Formula & Space group & Case & Theory & Remark & Result & observed \\
\hline
zinc-blende gallium antimonide & F$\bar{4}$3m, #216 & biaxially strained by +1% in the (001) plane & PBE+SOC & - & mean atomic volume 30.4 Å³ per atom & - \\
α-titanium & - & - & PW91 & - & mean density of states in a window of roughly ±0.2 eV centred on E$_{F}$ 1.102 states/eV per atom; mean magnitude of the group velocity on the Fermi surface 2.483 10⁵ m/s; intraband plasma frequency ω$_{p}$ (isotropic average) 3.821 eV; in-plane Drude plasma frequency 3.770 eV; ω$_{p}$ ∥ c 3.919 eV; direction-averaged resistivity scaling figure of merit (ρ$_{0λ}$) 11.66 10⁻¹⁶ Ω m² & plasma energy 2.52 eV (Drude fit by eye to infrared optical constants) \\
Zn2STe & P3m1 & - & Stillinger-Weber (force field) & - & mean atomic volume 24.3 Å³ per atom & - \\
TaNbMo2 & Cmm2 & - & DFT (PBEsol) & - & mean atomic volume 16.4 Å³ per atom & - \\
Sn & Fm-3m & - & DFT (PBEsol) & - & mass density 7.410 g/cm³; average nearest-neighbor distance 3.351 Å; cell parameter a 4.739 Å; min. NN distance for Sn 3.351 Å & Sn (I41/amd): density 7304 kg/m³ (293 K) \\
NbZr$_{2}$TiN$_{4}$ & P4/mmm, #123 & - & DFT (PBEsol) & - & mean density of states in a window of roughly ±0.2 eV centred on E$_{F}$ 0.400 states/eV per atom; polycrystalline shear modulus in the Voigt-Reuss-Hill approximation 167.1 GPa; Young's modulus E in the Hill approximation 420.3 GPa; elastic stiffness c11 601.8 GPa; elastic stiffness c12 135.0 GPa; elastic stiffness c13 132.2 GPa & - \\
GeS (germanium monosulfide) & R3m, #160 & - & r2SCAN meta-GGA & doubtful: it relaxed to a cell whose proportions differ from the given one's by over 8% & mean atomic volume 21.3 Å³ per atom & GeS (Pnma): volume 20.48 Å³/atom (diffraction) \\
TiAg & P-3m1 & - & DFT (PBEsol) & - & mean density of states in a window of roughly ±0.2 eV centred on E$_{F}$ 0.865 states/eV per atom; mean magnitude of the group velocity on the Fermi surface 2.425 10⁵ m/s; intraband plasma frequency ω$_{p}$ (isotropic average) 2.966 eV; in-plane Drude plasma frequency 2.961 eV; ω$_{p}$ ∥ c 2.977 eV; direction-averaged resistivity scaling figure of merit (ρ$_{0λ}$) 15.59 10⁻¹⁶ Ω m² & - \\
TiTaC$_{2}$ & P4/mmm, #123 & - & r2SCAN meta-GGA & - & elastic stiffness c13 120.5 GPa; elastic stiffness c33 686.9 GPa; elastic stiffness c44 208.9 GPa; intraband plasma frequency ω$_{p}$ (isotropic average) 6.431 eV; in-plane Drude plasma frequency 6.418 eV; ω$_{p}$ ∥ c 6.457 eV & - \\
GaAl3As4 & P-4m2 & - & GLLB-SC & - & calculated band gap 2.46 eV & Ga0.25Al0.75As (alloy, F-43m): band gap 2.0 eV (300 K, indirect, Schottky barrier photoresponse) \\
C (carbon) & Fd$\bar{3}$m, #227 & P = 4 GPa & DFT (PBE) & - & mean atomic volume 5.6 Å³ per atom & C (Fd-3m) at ambient pressure: volume 5.67 Å³/atom (313 K, diffraction) \\
ordered NbZr$_{0.5}$Ti$_{0.5}$N$_{2}$ & P4mm, #99 & - & r²SCAN+SOC & doubtful: it includes the strain energy of another functional's geometry & E$_{form}$ -1.51 eV atom⁻¹ & - \\
Cu3Ir & Pm-3m & - & DFT (PBEsol) & - & speed of sound (longitudinal, polycrystalline) 4.856 km/s; transverse acoustic velocity v$_{T}$ in polycrystalline form 2.235 km/s; Debye temperature Θ$_{D}$ from the average sound velocity 327.0 K & - \\
LaMgBN & P4/nmm, #129 & - & r2SCAN meta-GGA & - & E$_{form}$ -0.77 eV atom⁻¹ & - \\
Na (sodium) & R$\bar{3}$m, #166 & - & DFT-LDA & - & mean density of states in a window of roughly ±0.4 eV centred on E$_{F}$ 0.473 states/eV per atom & - \\
hexagonal close-packed technetium & - & - & DFT (PBE) & - & mean density of states in a window of roughly ±0.2 eV centred on E$_{F}$ 0.974 states/eV per atom; mean magnitude of the group velocity on the Fermi surface 5.192 10⁵ m/s & - \\
ordered Si$_{0.5}$Sn$_{0.5}$ & P$\bar{6}$m2, #187 & (0001)-plane biaxial strain: -2.4%, cell clamped out of plane & PBE+D3(BJ) & - & total energy per atom referenced to zero strain 15.58 meV per atom; mean biaxial stress (tension positive) -4.027 GPa & - \\
YScAlN3 & P3m1 & - & DFT (PBEsol) & - & polycrystalline shear modulus in the Voigt-Reuss-Hill approximation 122.5 GPa; Young's modulus E in the Hill approximation 305.8 GPa; elastic stiffness c11 372.1 GPa; elastic stiffness c12 131.3 GPa; elastic stiffness c13 97.66 GPa & - \\
AlB2-type TiB2 & P6/mmm & - & LAK & - & mean density of states in a window of roughly ±0.4 eV centred on E$_{F}$ 0.131 states/eV per atom & - \\
InB$_{2}$N$_{2}$P & P3m1, #156 & - & DFT (PBE) & - & electron effective mass m* 0.19 mₑ & - \\
BN & P-6m2 & - & optB88-vdW & doubtful & hole effective mass m$_{h}$* harmonically averaged over directions 0.937 mₑ & - \\
cubic K3Bi & Fm-3m & at 0.5 GPa & DFT (PBEsol) & - & mean atomic volume 37.7 Å³ per atom & K3Bi (P63/mmc) at ambient pressure: volume 45.17 Å³/atom (diffraction) \\
AlBAs2 & P-4m2 & -0.5% uniaxial strain along [100] & optB88-vdW & - & total energy per atom referenced to zero strain 0.230 meV per atom; uniaxial stress σ (positive in tension) -0.794 GPa & - \\
periclase (magnesium oxide) & - & P = 3 GPa & DFT (PBEsol) & without LO-TO splitting & highest optical phonon frequency at Γ 409 1/cm & MgO (rocksalt, Fm-3m) at ambient pressure: highest zone-centre phonon 396.5 cm⁻¹ (single crystal, 295 K, infrared reflectance) \\